Simulation summary

We ran PBE on chalcopyrite CuInSe2 [I-42d] (+1.5% uniaxial strain along [110]) and found that its V/N is 26 Å3/atom. As measured, unstrained CuInSe2 (I-42d) has a volume of 24.24 Å³/atom (diffraction).